Volume: theory against experiment

C5H10Cl3MoO2 (P-1)
- lab: 12.16 Å³/atom (100 K, diffraction)
- calculated, r2SCAN+rVV10: 11.78 Å³/atom

C4H5N3 (C2/c)
- lab: 9.58 Å³/atom (298 K, diffraction)
- calculated, r2SCAN+rVV10: 8.78 Å³/atom

(Cl3)(AsF6) (P21/c)
- lab: 17.96 Å³/atom (130 K, diffraction)
- calculated, r2SCAN+rVV10: 17.02 Å³/atom

LaCu2 (P6/mmm)
- lab: 20.81 Å³/atom (diffraction)
- lab: 20.76 Å³/atom (diffraction)
- calculated, LDA: 19.18 Å³/atom
- calculated, MACE-MPA-0 (machine-learned potential): 21.09 Å³/atom
- calculated, RPBE: 21.57 Å³/atom
- calculated, PBE: 20.98 Å³/atom
- calculated, r2SCAN+D4: 20.34 Å³/atom

C6H4ClIO2S (P21/c)
- lab: 14.19 Å³/atom (93 K, diffraction)
- calculated, r2SCAN+rVV10: 13.73 Å³/atom

calcite-type FeBO3
- lab: 8.95 Å³/atom (diffraction)
- calculated, PBE0: 8.94 Å³/atom
- calculated, r²SCAN: 8.94 Å³/atom
- calculated, HSE06: 8.95 Å³/atom
- calculated, AM05: 8.84 Å³/atom
- calculated, PBE: 9.17 Å³/atom

NdC6N9 (Cmcm)
- lab: 14.31 Å³/atom (diffraction)
- calculated, r²SCAN: 14.6 Å³/atom

C20H18I4N4O2 (P-1)
- lab: 14.11 Å³/atom (273 K, diffraction)
- calculated, r2SCAN+rVV10: 12.89 Å³/atom

C7H6AuCl3N2 (Cc)
- lab: 13.39 Å³/atom (110 K, diffraction)
- calculated, r2SCAN+rVV10: 13.27 Å³/atom

Cu2GeSe3 (Cc)
- lab: 21.48 Å³/atom (293 K, diffraction)
- calculated, MACE-MPA-0 (machine-learned potential): 22.22 Å³/atom
- calculated, PBE: 22.34 Å³/atom
- calculated, vdW-DF2: 24.87 Å³/atom
- calculated, r²SCAN: 21.55 Å³/atom
- calculated, HSE06: 21.85 Å³/atom

A15 Mo3Ga
- lab: 15.05 Å³/atom (2 K, diffraction)
- lab: 15.05 Å³/atom (35 K, diffraction)
- calculated, PBEsol: 14.84 Å³/atom
- calculated, MACE-MPA-0 (a learned potential that was trained on PBE), at its own relaxed structure and not DFT's: 15.36 Å³/atom
- calculated, r2SCAN0: 14.74 Å³/atom
- calculated, HSE06: 14.84 Å³/atom
- calculated, r²SCAN: 15.06 Å³/atom

NdAuIn (P-62m)
- lab: 23.64 Å³/atom (diffraction)
- calculated, r²SCAN: 24.31 Å³/atom
- calculated, PBEsol: 23.57 Å³/atom